Q: What does DFT-PBEsol give for Sc2InAl2N5 (R-3m) (at 8 GPa)?
A: The calculated electronic band gap is 0.77 eV.

Task: estimate the r2SCAN+rVV10 result for triclinic Li2Sr2BrCl5 (P1).
Answer: enthalpy of formation -2.51 eV atom⁻¹

Q: What does PBEsol on HSE06 bands+SOC give for monoclinic ZrS3 (P2_1/m) (uniaxial [100] strain of +2.25%)?
A: The directionally averaged electron mobility at 300 K is 46.85 cm²/Vs, the electron mobility parallel to the applied stress at 300 K is 41.47 cm²/Vs, the mean transverse electron mobility (⊥ to the loading axis, 300 K) is 49.55 cm²/Vs, the μp at 300 K (isotropic average) is 30.84 cm²/Vs, the longitudinal hole mobility μh (along the stress, T = 300 K) is 47.82 cm²/Vs and the mean hole mobility transverse to the applied stress at 300 K is 22.35 cm²/Vs.
When ZrS3 (P21/m) is measured, the electron mobility is 10.3 cm²/(V s) (2.3e+16 carriers per cm³, 289 K, Hall mobility, Hall effect).

Task: estimate the PET-OMAD-S (machine-learned potential) result for tetragonal AlB2N2P (I-4m2) (remark: without LO-TO splitting).
Answer: ω_max(Γ) 898 cm^-1